{"formula": "Si6GeC5", "sg": "Pm", "xc": "PET-OMat-S (machine-learned potential)", "volume [Å³ per atom]": 12.5}
{"formula": "Ti2HfN3", "sg": "I4/mmm", "xc": "PET-OMAD-S (machine-learned potential)", "volume [Å³ per atom]": 10.1}
{"formula": "PtPdSi", "sg": "P-62m", "xc": "PBEsol", "volume [Å³ per atom]": 14.2}
{"formula": "Al2ZnMg2Si3N8", "sg": "Pm", "xc": "LDA", "volume [Å³ per atom]": 10.3}
{"formula": "NaMgF3", "sg": "Pm-3m", "xc": "SevenNet-0 (machine-learned potential)", "volume [Å³ per atom]": 12.4, "observed": "NaMgF3 (Pnma): volume 11.18 Å³/atom (293 K, diffraction)"}
{"formula": "InYSi2O7", "sg": "C2", "xc": "SevenNet-l3i5 (machine-learned potential)", "volume [Å³ per atom]": 12.9}
{"formula": "Hg2SSe", "sg": "P3m1", "xc": "PBEsol", "volume [Å³ per atom]": 27.2}
{"formula": "ScZrGa2Ge2", "sg": "Amm2", "xc": "r2SCAN", "volume [Å³ per atom]": 17.9}
{"formula": "NiCoFe", "sg": "I4mm", "xc": "PBEsol", "volume [Å³ per atom]": 10.7}
{"formula": "MoWSe4", "sg": "C2/m", "xc": "PBE+D3(BJ)", "volume [Å³ per atom]": 19.8}
{"formula": "beta-SrSi2", "xc": "SevenNet-0 (machine-learned potential)", "volume [Å³ per atom]": 23.2, "observed": "volume 22.63 Å³/atom (diffraction)"}
{"formula": "GaAlIn3P3As2", "sg": "Cm", "xc": "PBE", "volume [Å³ per atom]": 25.2}
{"formula": "PdCu", "sg": "R-3m", "xc": "PET-MAD-S 1.6 (machine-learned potential)", "volume [Å³ per atom]": 13.2, "observed": "PdCu (Pm-3m): volume 13.34 Å³/atom (diffraction)"}
{"formula": "orthorhombic ZnSiN2", "xc": "PBEsol", "volume [Å³ per atom]": 10.3}
{"formula": "TlTiPSe5", "sg": "C2/m", "xc": "PBE", "volume [Å³ per atom]": 30.2}
{"formula": "Rh3Zn3Ti2", "sg": "Fmmm", "xc": "PET-OMAD-S (machine-learned potential)", "volume [Å³ per atom]": 13.8}
{"formula": "GaAgNBr", "sg": "R3m", "xc": "PET-OMat-S (machine-learned potential)", "volume [Å³ per atom]": 17.8}
{"formula": "PdNi", "sg": "R-3m", "xc": "PBE", "volume [Å³ per atom]": 13.4}
{"formula": "Pt6SiGe2", "sg": "P-6", "xc": "SevenNet-0 (machine-learned potential)", "volume [Å³ per atom]": 15.7}
{"formula": "orthorhombic tridymite (SiO2)", "sg": "C2221", "xc": "PBE", "volume [Å³ per atom]": 15.7, "observed": "volume 15.08 Å³/atom (diffraction)"}
{"formula": "Cr2Nb2CN", "sg": "P4mm", "xc": "r2SCAN", "volume [Å³ per atom]": 11.3}
{"formula": "Cd3MgSSeTe2", "sg": "Pmm2", "xc": "PBEsol", "volume [Å³ per atom]": 29.7}
{"formula": "Hf2ZrTiWN5", "sg": "Imm2", "xc": "PET-OMat-S (machine-learned potential)", "volume [Å³ per atom]": 11.1}
{"formula": "InSb3Te6", "sg": "Cm", "xc": "LDA", "volume [Å³ per atom]": 30.8}